When Ba2CoRuO6 [I4/mmm, no. 139] is calculated with r²SCAN+U, the net magnetic moment is 0.00 μB per atom.
Measurements on InS (Pnnm) find a formation enthalpy of -33.6 kcal/mol (298 K, combustion calorimetry). We ran PBE on InS [C2/m] and found that its formation energy is -0.52 eV per atom.
When Mn7O6F2 [Cm, no. 8] is calculated with r²SCAN+U, the largest atomic moment is 4.01 μB, the magnetisation is 0.27 T and the lead of parallel spins over the best other order is -118 meV per magnetic atom.
We ran r²SCAN on Na2ZnH4 [I-4, no. 82] and found that its shear modulus is 5 GPa and its Young's modulus is 14 GPa.
Experimentally, FeNbO4 (C2/m) has a volume of 12.11 Å³/atom (diffraction). When FeNbO4 [C2/m, no. 12] is calculated with PBE, the volume is 13.0 Å³ per atom.
We ran r²SCAN+rVV10 on K2NaYBi2 [P-4m2] and found that its density is 4.53 g/cm³, its energy above competing phases is 24 meV/atom and its cohesive energy is 2.78 eV/atom.
We ran r²SCAN on Mn6CoB6 [Cmmm] (remark: the magnetic order is undecided) and found that its net magnetic moment is 1.18 μB per atom.
When AgNi2O4 [P2/m, no. 10] is calculated with r²SCAN, the calculated band gap is 0.00 eV.
We ran HSEsol on matlockite-type PbBrF and found that its net magnetic moment is 0.00 μB per atom.
We ran r²SCAN on PdTa2S6 [C2/m, no. 12] and found that its formation energy is -0.98 eV per atom.
We ran HSEsol on NaSnN [P63mc, no. 186] and found that its calculated band gap is 1.73 eV.
We ran r²SCAN+rVV10 on HfVBr6 [P-31m, no. 162] and found that its calculated band gap is 1.45 eV.
We ran DFT (HSE06) on MnV3O6 [P1, no. 1] (start: HSE06) and found that its band gap of the HSE06 run from which G0W0 starts is 1.86 eV.
When K2NaCrAs2 [C2/m, no. 12] is calculated with r²SCAN, the density is 2.86 g/cm³, the energy above competing phases is 28 meV/atom, the cohesive energy is 2.45 eV/atom and the states at Fermi level is 0.27 per eV per atom.
When Mg3CrN4 [I-42m, no. 121] is calculated with r²SCAN, the volume is 12.0 Å³ per atom.
We ran r²SCAN linear response, mean field on RbRuBr6 [R-3m, no. 166] (transition: Néel) and found that its mean-field Néel temperature by linear response is 101 K.